DFT results

| compound | symmetry | measured | theory | volume [A^3/atom] |
|---|---|---|---|---|
| WPO$_5$ | P2$_1$2$_1$2$_1$, no. 19 | WPO5 (Pna21): volume = 13.67 Å³/atom (diffraction) | r²SCAN+U | 15 |